First-principles data

(11-20)-oriented Sn2GeSi surface [R3m, No. 160], d_slab = 8.6 Å, hydrogen termination by HSE06 => electron affinity (EA) 3.26 eV
brookite (titania), (010)-oriented surface, 9.2 Å thick by r2SCAN => electron affinity (EA) 5.32 eV [experiment: TiO2 (phase not stated): electron affinity = 4.1 eV (from conduction band minimum versus vacuum)]
(110)-oriented Sr2HfSiO6 surface [Fm-3m, No. 225], 10.9 Å thick by PBEsol => electron affinity (EA) 3.73 eV
(001)-oriented ScLuO3 surface [C2/m, No. 12], 5.9 Å thick by PBEsol => electron affinity (EA) 2.29 eV
(0001)-oriented beta-silicon nitride surface, 7.3 Å thick by LDA => electron affinity (EA) 4.15 eV [experiment: Si3N4 (amorphous): electron affinity = 2.1 eV]
KSbS2 [C2/c], (001) surface, 11.7 Å film by LAK => electron affinity (EA) 3.15 eV
(110)-oriented ZB indium(III) phosphide surface, 4.2 Å thick by LDA => electron affinity (EA) 3.88 eV [experiment: electron affinity = 4.4 eV ((110) face, derived from the photoelectric threshold)]
(11-20)-oriented Mg2Zn2S3Se surface [P3m1, No. 156], 5.9 Å thick by PBEsol => electron affinity (EA) 3.30 eV